Crystal  Symmetry  Case  Theory  Mean atomic volume [Å^3/atom]  measured
TlBiCd2O6  R3  -  r2SCAN  13.9  -
HgAl2Te4  I-42m  -  rev-vdW-DF2  32.2  -
orthorhombic Cu1 Pd2  Immm, #71  -  r2SCAN  13.9  -
rhombohedral Bi2 Sb2 Se3 Sn2 Te2  R-3m, #166  -  PBE  31.4  -
tetragonal Ba1 Na1 O6 Os2  P4/mmm, #123  -  r2SCAN  12.2  -
cubic Ag3 P1 S4  I-43m, #217  -  r²SCANh  19.6  Ag3 P1 S4 (Pmn21): volume = 21.32 Å³/atom (diffraction)
cristobalite-type PON  I212121, #24  spin-restricted  r2SCAN  12.4  -
monoclinic C2 Ca1 O5  Cc, #9  -  r2SCAN  11.1  -
monoclinic GeAs  C2/m  -  r²SCAN+D4  24.1  -
tetragonal Cd3 Se4 Tl2  P42/nnm, #134  -  r²SCAN+rVV10  28.1  -
orthorhombic F5 Li3 Pd1  Cmcm, #63  -  r2SCAN  10.4  -
tetragonal Na2 P2 Sr1  I4/mmm, #139  -  HSE06  23.1  -
K2MnF6  P63mc  -  r²SCAN+U  14.3  -
hexagonal Ni2 Si1  P-62m, #189  spin-restricted  r2SCAN  10.7  Ni2 Si1 (P63/mmc): volume = 10.51 Å³/atom (diffraction)
tetragonal Bi4 Co1 Cu1 O8  P4/n, #85  -  r²SCAN+U  15.3  -
monoclinic Cl4 H5 P1  Cm, #8  -  r²SCAN+D4  17.7  -
tetragonal At1 Ba2 Bi1  I41/amd, #141  -  r²SCAN+rVV10  46.8  -
orthorhombic Cs2 K1 O6 Os1  Fmm2, #42  -  HSE06  19.1  -
tetragonal La1 O1 Se1  I41/acd, #142  -  r²SCAN+rVV10  20.7  -
orthorhombic As  Cmmm, #65  -  PBE  21.7  As (R-3m): volume = 21.30 Å³/atom (4 K, diffraction)
orthorhombic Pt5 Sc2 Ti2 U1  Cmcm, #63  -  r2SCAN  18.4  -
1T-LiVS2  -  -  r2SCAN  15.8  volume = 15.19 Å³/atom (diffraction)
monoclinic Ni1 O3 Sc1  C2/m, #12  -  r²SCAN+U  11.7  -
tetragonal I4 Na4 S1 Sr1  P4/nmm, #129  -  r2SCAN  32.0  -